Simulation summary

RbCa2Cl5 in Immm
functional: DFT-HSE06
calculated widest gap in the density of states around EF: 6.150 eV
calculated E_gap (HOMO-LUMO): 6.150 eV

alpha-boron, point defect Ge_B (6-fold site), 1 of 48 replaced
functional: DFT-HSE06
calculated widest gap in the density of states around EF: 1.623 eV
calculated E_gap (HOMO-LUMO): 0.000 eV
observed: undoped B (phase not stated): band gap = 1.55 eV (298 K)

BeCu2SiSe4 in I-42m
functional: DFT-PBEsol
calculated widest gap in the density of states around EF: 0.597 eV
calculated E_gap (HOMO-LUMO): 0.597 eV

magnesium cadmium zinc oxide (Mg2CdZn5O8) in P3m1, no. 156
functional: DD-RSH-CAM
calculated widest gap in the density of states around EF: 2.990 eV
calculated E_gap (HOMO-LUMO): 2.990 eV

CdCu2GeTe4 in I-42m, no. 121
functional: AM05
calculated widest gap in the density of states around EF: 0.284 eV
calculated E_gap (HOMO-LUMO): 0.000 eV

cadmium mercury selenide (Cd3HgSe4) in Pm, no. 6, point defect P_Se (site 3 of 4), 25% P substitution
functional: HLE17
calculated widest gap in the density of states around EF: 0.984 eV
calculated E_gap (HOMO-LUMO): 0.000 eV

SnGeTe2 in Cm, no. 8
functional: DFT-HSE06
calculated widest gap in the density of states around EF: 0.515 eV
calculated E_gap (HOMO-LUMO): 0.515 eV

stannite copper cadmium tin sulfide, point defect Te_Cd, 1 of 4 replaced
functional: DFT-HSE06
calculated widest gap in the density of states around EF: 0.936 eV
calculated E_gap (HOMO-LUMO): 0.936 eV
observed: undoped Cu2CdSnS4 (tetragonal, I-42m): band gap = 1.39 eV

wurtzite-stannite copper zinc germanium sulfide, point defect Sn_Ge, 1 of 4 replaced
functional: RS-DDH
calculated widest gap in the density of states around EF: 1.508 eV
calculated E_gap (HOMO-LUMO): 1.508 eV
observed: undoped Cu2ZnGeS4 (wurtz-stannite, Pmn21): band gap = 2.07 eV (indirect, E parallel to a, extrapolated to 0 K, polarised optical absorption)

MgAl2O4 (magnesium aluminate) in Cmcm, no. 63, point defect C_O (next to 3 Al), 4.17% C substitution
functional: AK13
remark: doubtful
calculated widest gap in the density of states around EF: 2.661 eV

stibnite Sb2S3 in Pnma, As substituting for S (2-fold site), 1 in 24
functional: DFT (LDA)
remark: doubtful
calculated widest gap in the density of states around EF: 0.680 eV
observed: undoped Sb2S3 (stibnite, Pnma): band gap = 1.72 eV

Cd3MgSeTe3 in Amm2, no. 38, point defect Br_Se, 1 of 4 replaced
functional: DFT-HSE06
calculated widest gap in the density of states around EF: 1.451 eV
calculated E_gap (HOMO-LUMO): 0.000 eV

Al7PAs6 in Cm, no. 8, point defect Sb_P, 1 of 5 replaced
functional: DFT-r2SCAN
calculated widest gap in the density of states around EF: 1.768 eV
calculated E_gap (HOMO-LUMO): 1.768 eV

YVO4 (yttrium orthovanadate) in I41/amd, no. 141, point defect Ir_V, 25% Ir substitution
functional: DFT (LDA)
remark: doubtful
calculated widest gap in the density of states around EF: 1.461 eV
observed: undoped YVO4 (I41/amd): band gap = 3.8 eV

monoclinic arsenic triselenide, point defect Cl_Se (site 1 of 3), 1 of 24 replaced
functional: rVV10
calculated widest gap in the density of states around EF: 0.726 eV
calculated E_gap (HOMO-LUMO): 0.000 eV
observed: undoped As2Se3 (P21/c): band gap = 1.85 eV

barium aluminum bismuth oxide (Ba2AlBiO6) in Fm-3m, no. 225
functional: DFT-HSE06
calculated widest gap in the density of states around EF: 2.665 eV
calculated E_gap (HOMO-LUMO): 1.102 eV

Al2Te2ClBr in Cm, no. 8, neutral point defect V_Al (next to 1 Br), 36-atom supercell
functional: HSE06+D3(BJ)
calculated widest gap in the density of states around EF: 1.956 eV
calculated E_gap (HOMO-LUMO): 0.000 eV

Ga2InTeSe2 in P3m1, no. 156, point defect S_Te (site 2 of 2), 1 of 8 replaced
functional: DD-RSH-CAM
calculated widest gap in the density of states around EF: 1.162 eV
calculated E_gap (HOMO-LUMO): 1.162 eV

Cu2HgI4 (copper(I) tetraiodomercurate(II)) in P-42m, no. 111, point defect Ga_Hg, 1 of 4 replaced
functional: DD-RSH-CAM
remark: doubtful: the run may have ended in a false, metastable or unconverged electronic or spin state
calculated widest gap in the density of states around EF: 1.006 eV
calculated E_gap (HOMO-LUMO): 0.000 eV
total magnetization of the cell: 0.500 Bohr magnetons
maximum spin magnetic moment on a single atom: 0.161 Bohr magnetons
observed: Cu2HgI4 (I-42m): band gap = 1.96 eV (film, optical measurement)

PdSr2TeO6 in C2/m, no. 12
functional: SCAN0
calculated widest gap in the density of states around EF: 4.465 eV
calculated E_gap (HOMO-LUMO): 4.465 eV

In3BN4 in P63mc
functional: DFT-HSE06
calculated widest gap in the density of states around EF: 1.176 eV
calculated E_gap (HOMO-LUMO): 1.176 eV

scandium indium gallium nitride (Sc5In2GaN8) in Cm, no. 8
functional: B3PW91
calculated widest gap in the density of states around EF: 2.704 eV
calculated E_gap (HOMO-LUMO): 2.704 eV

Ba3Sb2P in P-62m, no. 189, point defect Sn_Sb, 12.5% Sn substitution
functional: DFT-HSE06
calculated widest gap in the density of states around EF: 0.227 eV
calculated E_gap (HOMO-LUMO): 0.227 eV
total magnetization of the cell: 1 Bohr magnetons
maximum spin magnetic moment on a single atom: 0.236 Bohr magnetons

potassium lithium chromium oxide (KLiCrO4) in I-4, no. 82, point defect Ta_Cr, 1 of 4 replaced
functional: DFT-HSE06
remark: doubtful: the cell's symmetry or starting geometry may have kept it from a lower structure
calculated widest gap in the density of states around EF: 3.437 eV
calculated E_gap (HOMO-LUMO): 0.730 eV
maximum spin magnetic moment on a single atom: 0.243 Bohr magnetons